| compound | space group | case | experiment | theory | result |
|---|---|---|---|---|---|
| TbPd2Zn | Fm-3m | - | - | DFT-PBE | ρ 9.92 g cm⁻³; ΔE vs. competing phases 80 meV atom⁻¹; D(EF) 0.53 per eV per atom |
| Ni2CoF6 | P312 | - | - | DFT-PBE | atomic volume 11.4 Å³ per atom |
| Ba(OH)2 | P6_3mc | - | Ba(OH)2 (phase not stated): density 4.5 g/cm³ (298 K) | r2SCAN+rVV10 | ρ 4.45 g cm⁻³; ΔE vs. competing phases 110 meV atom⁻¹; cohesive energy 4.39 eV atom⁻¹ |
| Bi4FeS7 | C2/m | - | volume 24.51 Å³/atom (293 K, diffraction) | DFT (r2SCAN) | atomic volume 24.5 Å³ per atom |
| SrCrTeO6 | Cc | - | - | r2SCAN+U | atomic volume 13.6 Å³ per atom |
| BaRu5P3 | Cmcm | - | - | DFT-PBE | atomic volume 16.4 Å³ per atom |
| Ta14Re2PdSe2 | I4/mmm | - | - | DFT (r2SCAN) | atomic volume 17.9 Å³ per atom |
| Fe5Si3 | P6_3/mcm | - | ordered moment 1.05 μB (D8_8 (Mn5Si3 type), for Fe, 0 K, 4d site), saturation magnetisation 0.75 T | DFT (r2SCAN) | maximum magnetic moment on an individual atom 2.46 μ_B; spontaneous magnetization 0.00 T; spin polarization ratio at the Fermi energy (absolute value) 0.0 %; E(lowest non-FM order) − E(FM) -11 meV per magnetic atom |
| KCrI3 | Pnma | - | - | DFT-PBE | maximum magnetic moment on an individual atom 3.64 μ_B; spontaneous magnetization 0.25 T; spin polarization ratio at the Fermi energy (absolute value) 100 %; E(lowest non-FM order) − E(FM) 1 meV per magnetic atom |
| Hg2Pd3NbSe6 | P-3m1 | - | - | DFT (r2SCAN) | formation energy per atom -0.45 eV atom⁻¹ |
| LuCl3 | P6_3/mmc | - | LuCl3 (C2/m): density 3.98 g/cm³ | DFT (r2SCAN) | ρ 3.29 g cm⁻³; ΔE vs. competing phases 76 meV atom⁻¹; cohesive energy 4.55 eV atom⁻¹ |
| OsIn2Ga | P4_2/mnm | - | - | DFT-PBE | net spin moment 0.00 Bohr magnetons per atom |
| Ni5MnO6 | P-3m1 | - | - | r2SCAN+U | ρ 6.53 g cm⁻³; ΔE vs. competing phases 7 meV atom⁻¹ |
| lepidocrocite (FeO2H) | Cmcm | - | formation enthalpy -549.6 kJ/mol (powder, 298.15 K, acid-solution calorimetry) | r2SCAN+U | formation energy per atom -1.43 eV atom⁻¹ |
| NaMnGe2O6 | C2/c | - | - | hybrid DFT (HSE06) | calculated minimum direct band gap 2.77 eV |
| UGeTe | P4/nmm | - | UGeTe (I4/mmm): volume 24.73 Å³/atom (diffraction) | DFT (r2SCAN) | atomic volume 25.9 Å³ per atom |
| Ca5B3C3N3 | R3m | - | - | r2SCAN+rVV10 | formation energy per atom -0.62 eV atom⁻¹ |
| Li2MnOS | I4/mmm | - | - | DFT (r2SCAN) | calculated band gap 1.47 eV |
| BaMn2P2 | I4/mmm | - | ordered moment 4.2 μB (ThCr2Si2-type tetragonal, powder, for Mn, neutron diffraction) | r2SCAN+rVV10 | maximum magnetic moment on an individual atom 3.67 μ_B; spontaneous magnetization 0.00 T; E(lowest non-FM order) − E(FM) -504.3 meV per magnetic atom |
| Na5TlS4 | Pmn21 | - | - | hybrid DFT (HSE06) | calculated minimum direct band gap 2.60 eV |
| Ga2SnTeSe2 | P3m1 | - | - | r2SCAN+rVV10 | Debye-averaged speed of sound 1.59 km s⁻¹; maximum sound velocity over all directions 3.97 km s⁻¹; speed of the slowest acoustic mode in its slowest direction 1.03 km s⁻¹; polycrystalline specific acoustic impedance ρv_L 14.9 MRayl; Cahill minimum thermal conductivity κ_min at 300 K 0.35 W/m-K |
| ilmenite-type CaSnO3 | - | - | - | r2SCAN+U | formation energy per atom -2.58 eV atom⁻¹ |
| EuHfO3 | Imma | - | - | DFT (r2SCAN) | compression modulus 172 GPa |
| Li6Ge2O7 | C2/c | - | - | DFT (r2SCAN) | net spin moment 0.00 Bohr magnetons per atom |
| LiTeOF5 | C2/m | - | - | r2SCAN+D4 | atomic volume 12.2 Å³ per atom |
| Fe2Cr2O9 | R-3 | - | - | r2SCAN+U | ρ 2.55 g cm⁻³ |
| HB3O5 | P21 | - | - | DFT (r2SCAN) | formation energy per atom -2.22 eV atom⁻¹ |
| AlOsO4 | P2/c | - | - | DFT (r2SCAN) | maximum magnetic moment on an individual atom 1.23 μ_B; spontaneous magnetization 0.00 T; E(lowest non-FM order) − E(FM) -81.9 meV per magnetic atom |
| Mg2CoH5 | I4mm | gap: HSE06, wavelength: 589, thickness: 500 | - | r2SCAN+rVV10 with independent particles and HSE06's gap | ion-clamped dielectric constant within the independent-particle approximation (IPA) 6.01 |
| Cs3TlF4 | I4/mmm | - | - | r2SCAN+rVV10 | formation energy per atom -2.63 eV atom⁻¹ |
| BaBe2As2 | P-3m1 | - | - | DFT (r2SCAN) | atomic volume 20.7 Å³ per atom |
| orthorhombic NaTaO3 | Pnma | - | density 7.127 g/cm³ (single crystal) | DFT-PBE | ρ 6.91 g cm⁻³; ΔE vs. competing phases -90 meV atom⁻¹; cohesive energy 6.36 eV atom⁻¹ |